According to HSE, barium magnesium bismuth fluoride (BaMgBiF) [P4/nmm] (+2% biaxial strain in (001), no Poisson relaxation) has a computed E_g of 1.52 eV. In the lab, unstrained BaMgBiF (LaOAgS-type (1111) tetragonal, P4/nmm) shows a band gap of 0.9 eV (powder, diffuse reflectance).
According to AM05, the Mo-Cr-Al compound MoCr2Al [Fm-3m] has a V/N of 13.2 Å³ per atom.
At the SOGGA level, the Ca-Pb-Sc-In compound CaPbScIn [F-43m] shows a V/N of 25.1 Å³ per atom.
At the r²SCAN level, Cu2STe [P-4m2] shows a resistivity ρ at 300 K of 21.7 uOhm cm.
According to GGA-PBEsol, the Ti-Pt compound Ti3Pt [P63/mmc] (remark: doubtful: the cell is unstable against strain in DFT) has a C11 of 70.44 GPa, a C12 of 325.3 GPa, a C13 of 109.5 GPa, a C33 of 249.9 GPa and a C44 of 24.99 GPa.
At the PET-MAD-S 1.6 (machine-learned potential) level, BeHgS2 [Pmc21] shows a formation energy per atom of -0.70 eV/atom.
According to AM05, the Sc-Pd-Pt-Zn compound Sc2PdPtZn [Cm] has a DOS within ~0.4 eV of E_F of 0.666 states/eV per atom.
According to AM05, the Ti-Pd-Au-In compound TiPdAuIn [F-43m] (at the lattice parameters of TiPdCuIn) has a DOS within ~0.2 eV of E_F of 0.544 states/eV per atom and a mean magnitude of the group velocity on the Fermi surface of 4.266 10⁵ m/s.
According to PET-MAD-S 1.6 (machine-learned potential), Ru3As7P5 [P1] (+1% uniaxial strain along [010]) has a V/N of 17.8 Å³ per atom.
According to GGA-PBEsol, Mg5Se2Te3 [R3m] has a θ_D from the mean sound velocity of 200.2 K.
According to HSE, GaIn4BAs6 [Cm] has a formation energy per atom of -0.17 eV/atom.
According to r²SCAN, TaPSe [Immm] has a V/N of 17.5 Å³ per atom.
At the r2SCAN+rVV10 level, indium cadmium fluoride (In2CdF4) [I4/mmm] (+3.6% biaxial strain in (001), no Poisson relaxation) (remark: without LO-TO splitting) shows a top zone-centre optical mode of 357 1/cm.
According to HSE12s, ZrTe2S [P21/m] has a DOS within ~0.4 eV of E_F of 0.133 states/eV per atom.
According to MACE-MPA-0 (machine-learned potential), Yb4Sb2O [I4/mmm] (remark: without LO-TO splitting) has a top zone-centre optical mode of 246 1/cm.
According to GGA-PBEsol, the Zr-Au-Zn compound ZrAuZn2 [F-43m] has a C44 of 46.49 GPa, an intraband plasma frequency ω_p (isotropic average) of 5.105 eV, a directionally averaged resistivity–mean free path product of 13.37 10⁻¹⁶ Ω m², an isotropic Poisson ratio (VRH) of 0.407, a longitudinal wave velocity of the polycrystalline aggregate of 3.996 km s⁻¹ and a shear sound speed (polycrystalline) of 1.581 km s⁻¹.
According to r²SCAN, hafnium nickel silicide (HfNi2Si2) [I4/mmm] has a unit-cell parameter a of 3.724 angstrom, a lattice constant c of 9.623 angstrom, a crystallographic density D_x of 8.762 g/cc, an average nearest-neighbour interatomic distance of 2.371 angstrom, a minimum first-shell distance around Hf of 2.873 angstrom and a longest Hf–neighbour distance in the first coordination sphere of 3.042 angstrom.
According to MACE-MPA-0 (machine-learned potential), strontium niobium oxide (Sr2NbO4) [I4/mmm] (uniaxially strained by +1% along [110]) (remark: without LO-TO splitting) has a top zone-centre optical mode of 551 1/cm.
At the PET-OMat-S (machine-learned potential) level, zirconium tungsten molybdenum silicide (ZrWMo2Si8) [P4/mmm] (remark: without LO-TO splitting) shows a top zone-centre optical mode of 422 1/cm.
At the PET-OMAD-S (machine-learned potential) level, the Ta-Nb-Os-Rh compound Ta2NbOs3Rh6 [C2/m] shows a shear sound speed (polycrystalline) of 3.185 km s⁻¹ and a θ_D from the mean sound velocity of 433.9 K.
At the HSE level, Ca2Si3O8 [C2/m] shows a computed direct band gap of 6.647 eV.
At the HSE level, Al2Ga2PAsSb2 [Amm2] shows a hole conductivity effective mass (directional harmonic mean) of 0.179 mₑ and a mixing energy relative to Ga4PAsSb2 and Al4PAsSb2 in the Amm2 structure of 3.059 meV/atom.
According to GGA-PBEsol, the Ti-Ta-Ru-Al compound Ti4TaRu3Al2 [P4mm] has a bulk elastic modulus of 168 GPa.
At the PET-MAD-S 1.6 (machine-learned potential) level, NaLuPoTe [R3m] (periodic 1/1 multilayer) shows a V/N of 31.2 Å³ per atom.
At the GGA-PBEsol level, Pb3SeTe2 [Immm] shows a V/N of 31.7 Å³ per atom.
According to r²SCAN, BaAuNiAs2 [I-4m2] has a crystallographic density D_x of 8.218 g/cc, an average nearest-neighbour interatomic distance of 2.708 angstrom, a unit-cell parameter a of 4.301 angstrom, a lattice constant c of 11.86 angstrom and an avg. NN distance at the Au site (4 neighbors) of 2.520 angstrom.
According to LDA, yttrium zinc germanide (YZn2Ge) [Amm2] (remark: doubtful: it includes the strain energy of another functional's geometry) has a formation energy per atom of -0.45 eV/atom.
At the GGA-PBEsol level, zirconium niobium vanadium germanide (ZrNbV2Ge2) [P4mm] shows a lowest optical-branch frequency at the BZ center (negative for an imaginary mode) of 105.3 1/cm, an ab-plane electron-phonon resistivity at 300 K of 20.55 uOhm cm, a phonon-limited resistivity along the c axis at 300 K of 44.72 uOhm cm, a λ_ep of 0.287 and an electronic MFP λ_e (T = 300 K) of 6.850 nm.
At the MS0 level, B2 CoSi (uniaxially strained by +1% along [001]) shows a DOS within ~0.2 eV of E_F of 0.127 states/eV per atom, a spin polarisation near the Fermi level of 42.29 %, a maximum atom-resolved spin moment of 0.964 μB, an E(ε) − E(0) of 0.830 meV/atom and an axial stress under uniaxial loading (tensile positive) of 2.438 GPa.
At the MACE-MPA-0 (machine-learned potential) level, the Mg-Ti-Cd compound Mg2TiCd [P4/mmm] (remark: not the ground state; without LO-TO splitting) shows a top zone-centre optical mode of 260 1/cm.
At the GGA-PBEsol level, K2Cu2SeTe [P-6m2] shows a Hill-averaged shear modulus G_H of 21.47 GPa, an isotropic Young's modulus in the Voigt–Reuss–Hill (VRH) scheme of 53.68 GPa, a C11 of 98.03 GPa, a C12 of 40.90 GPa, a C13 of 12.46 GPa and a C33 of 39.35 GPa.
According to GGA-PBEsol, Ga6P2As3Sb [P-4m2] ((001) biaxial strain, ε = +2%) has an E(ε) − E(0) of 6.251 meV/atom and a half-trace of the in-plane stress tensor (compression negative) of 2.154 GPa.